Computed values

- A15 SnTa3: GGA-PBEsol atomic volume 18.2 Å3/atom; vs measured: volume 18.36 Å³/atom (diffraction)